First-principles data

| Compound | Symmetry | System | Functional | Remark | Result | lab value |
|---|---|---|---|---|---|---|
| cubic ZrCu₂Zn | Fm-3m | - | r2SCAN+D3(BJ) | - | cell volume per atom 14 Å^3/atom | volume = 14.75 Å³/atom (diffraction) |
| CoPtCuAl5 | P4mm | (110) surface, 10.0 Å film | DFT (PBEsol) | - | net spin moment 0.0 μB per atom | - |
| orthorhombic CuCd₂GaSe₄ | Pmn2₁ | - | r2SCAN meta-GGA | - | cell volume per atom 25 Å^3/atom | - |
| (001)-oriented tetragonal YCo₄Sn₂Ge₄ surface | I-42m | thickness t = 4.2 Å | DFT (PBEsol) | - | electronic DOS in a window of about ±0.2 eV centered on the Fermi energy 0.705 states/eV per atom | - |
| cubic YSc₇N₈ | Fm-3m | neutral Sc-site vacancy (VSc) (site 1 of 2), 32-atom supercell | r2SCAN meta-GGA | - | average outward displacement of the defect's nearest neighbors 0.141 Å; maximum atomic displacement in the host lattice 0.142 Å | - |
| Pd2B | Pnnm | Cd substituting for Pd, 1 in 16 | HSE06 hybrid DFT | - | substitution energy 1.4 eV | - |
| tetragonal LaPd₂Al₄Si | P4/nmm | - | LAK | - | electronic DOS in a window of about ±0.4 eV centered on the Fermi energy 0.324 states/eV per atom | - |
| trigonal TiTaGe | P31m | Nb at the Ti position (NbTi), 1 of 9 replaced | r2SCAN meta-GGA | - | substitution energy 0.9 eV | - |
| orthorhombic Pd₇BiAs₂ | Fmmm | - | r2SCAN meta-GGA | - | cell volume per atom 17 Å^3/atom | - |
| MgCd2ZnO4 | P2/m | - | DD-RSH-CAM | - | theoretical widest DOS gap near the Fermi level E_F 3.024 eV; theoretical E_gap (HOMO-LUMO) 3.024 eV | - |
| θ-alumina | C2/m | Ag at the Al position (AgAl) (6-fold site), 1 of 12 replaced | r2SCAN meta-GGA | - | cell spin magnetic moment 2 μ_B; largest local magnetic moment (spin contribution) 0.784 μ_B | - |
| monoclinic SnGe₃S₂Te₂ | Pm | Al at the Ge position (AlGe) (next to 1 S), 1 of 12 replaced | DFT-LDA | - | theoretical E_gap (HOMO-LUMO) 0.000 eV | - |
| tetragonal MnIrPtGa | I-4m2 | Cd at the Ga position (CdGa), 1 of 8 replaced | r2SCAN meta-GGA | - | unit-cell edge length a 4.058 Å; c 6.989 Å; average bond length at the dopant site (12 nearest neighbors) 2.784 Å; ΔV_atom/V_atom 1.082 % | - |
| Ba2HoTaO6 | I4/m | (100) surface, 5.9 Å film | DFT (PBEsol) | - | electron affinity (EA) 3.0 eV | - |
| (10-10)-oriented hexagonal BaAu₅ surface | P6/mmm | thickness t = 8.0 Å | HSE06 hybrid DFT | - | electronic DOS in a window of about ±0.2 eV centered on the Fermi energy 0.477 states/eV per atom | - |
| trigonal Hf₂ZrS₂Se₄ | P3m1 | Sc at the Zr position (ScZr), 1 of 4 replaced | MACE-MPA-0 (machine-learned potential) | doubtful: it includes the strain energy of another functional's geometry | substitution energy 0.1 eV | - |
| (11-20)-oriented hexagonal ordered Ba₀.₅Sr₀.₅O surface | P-6m2 | thickness t = 7.3 Å | DFT (PBEsol) | - | electron affinity (EA) 0.9 eV | - |
| tetragonal CaRhSi | P4/nmm | - | BEEF-vdW | - | electronic DOS in a window of about ±0.4 eV centered on the Fermi energy 0.542 states/eV per atom | - |
| orthorhombic ordered Hf₀.₅Ti₀.₅Se₂ | Imma | neutral F interstitial (Fᵢ), 24-atom supercell | r2SCAN+rVV10 | doubtful | cell spin magnetic moment 0.226 μ_B; largest local magnetic moment (spin contribution) 0.105 μ_B | - |
| (100)-oriented tetragonal CoNbGe₂ surface | P4/nmm | thickness t = 3.7 Å | HSE06 hybrid DFT | - | electronic DOS in a window of about ±0.2 eV centered on the Fermi energy 0.535 states/eV per atom | - |
| Mg3HgTe2Se2 | Cmm2 | - | HSE06 hybrid DFT | - | B_0 43 GPa | - |
| (11-20)-oriented wurtzite aluminum phosphide surface | P6₃mc | thickness t = 3.9 Å | HSE06@PBE | - | ionisation energy 6.5 eV | - |
| Pd5Au2Cu | I4/mmm | - | EAM (force field) | - | elastic stiffness coefficient c44 64.11 GPa; ν (Hill average) 0.386 | - |
| triclinic Hf₂Zr₂N₃ | P-1 | - | r2SCAN+SOC | - | electronic DOS in a window of about ±0.4 eV centered on the Fermi energy 0.361 states/eV per atom | - |